Simulation summary

rev-vdW-DF2 predicts that Sc₃PbC in Pm3̄m has a V/N of 18.8 Å^3/atom.

TPSS predicts that Na2IBr in P4/mmm has a V/N of 31.4 Å^3/atom.

PBEsol predicts that B1 BaS (under biaxial strain of +1% in the (001) plane) has a V/N of 32.4 Å^3/atom. In experiments on unstrained BaS (Fm-3m), the volume is 32.58 Å³/atom (diffraction).

LDA gives PdCdF₆ in R3̄ a V/N of 12.5 Å^3/atom. As measured, it has a volume of 13.40 Å³/atom (diffraction).